Simulation summary

Calculations on pyrophanite (MnO3Ti) (R-3) with HSE06 hybrid DFT yield an atomic volume of 10.8 A^3/atom. Measurements on MnO3Ti (R-3) find a volume of 10.89 Å³/atom (diffraction).
Calculations on Hf4N4Ti (I4/m) with r2SCAN meta-GGA yield an atomic volume of 12.4 A^3/atom.
Calculations on In2STe2 (R3m) with r²SCAN+rVV10 yield an atomic volume of 31.1 A^3/atom.
With r2SCAN meta-GGA, we obtain for D022-Ga3Ti an atomic volume of 15.4 A^3/atom. Experiment gives it a volume of 15.67 Å³/atom (diffraction).
With HSE06 hybrid DFT, we obtain for ThP2S6 (P42/m) an atomic volume of 27.4 A^3/atom.
Calculations on CoO3Ti (R3c) with r²SCAN+U yield an atomic volume of 10.3 A^3/atom. Measurements on CoO3Ti (R-3) find a volume of 10.27 Å³/atom (diffraction).
With r2SCAN meta-GGA, we obtain for Hf3O10Ra4 (I4/mmm) an atomic volume of 16.1 A^3/atom.
With r2SCAN meta-GGA, we obtain for CoY3 (Pnma) (no spin) an atomic volume of 26.0 A^3/atom.
With r2SCAN meta-GGA, we obtain for C4Hf3Nb (R-3m) an atomic volume of 12.2 A^3/atom.
Calculations on orthorhombic perovskite NiO3Sm with r2SCAN meta-GGA yield an atomic volume of 10.8 A^3/atom. In the lab, NiO3Sm (Pnma) shows a volume of 10.96 Å³/atom (diffraction).
Calculations on MnO4Sc2 (Fd-3m) with HSE06 hybrid DFT yield an atomic volume of 12.3 A^3/atom.
With r2SCAN meta-GGA, we obtain for MnIr2Al4 (R-3m) an atomic volume of 14.9 A^3/atom.
With r2SCAN meta-GGA, we obtain for Co3Fe2Ga (P-3m1) an atomic volume of 11.4 A^3/atom.
Calculations on Ag2O6TeZr (C2/m) with r²SCAN+rVV10 yield an atomic volume of 12.2 A^3/atom.
Calculations on Ga4Ir2Mn (R-3m) with r2SCAN meta-GGA yield an atomic volume of 15.2 A^3/atom.
With r2SCAN meta-GGA, we obtain for Cs2Pt3S4 (Fmmm) an atomic volume of 27.4 A^3/atom. Measurements on Cs2Pt3S4 (Fmmm) find a volume of 26.22 Å³/atom (diffraction).
Calculations on orthorhombic Ni3Sb with DFT (PBEsol) yield an atomic volume of 12.4 A^3/atom. As measured, Ni3Sb (Pmmn) has a volume of 13.02 Å³/atom (diffraction).
Calculations on GeSn3 (P-4m2) with r2SCAN meta-GGA yield an atomic volume of 32.0 A^3/atom.
With r2SCAN meta-GGA, we obtain for AgF2Na5O4 (C2/m) (no spin) an atomic volume of 12.6 A^3/atom.
Calculations on Sc6Sb5Te (C2/m) with r2SCAN meta-GGA yield an atomic volume of 25.4 A^3/atom.
With r2SCAN meta-GGA, we obtain for Y3Ag (Pnma) an atomic volume of 29.1 A^3/atom.
With r2SCAN meta-GGA, we obtain for Be2MnRh (Fm-3m) an atomic volume of 10.6 A^3/atom.
With r2SCAN meta-GGA, we obtain for Ba3In2O6 (I4/mmm) an atomic volume of 17.4 A^3/atom. In experiments on it, the volume is 17.29 Å³/atom (diffraction).
Calculations on Li8O6Pt (R-3) with r2SCAN meta-GGA yield an atomic volume of 8.4 A^3/atom.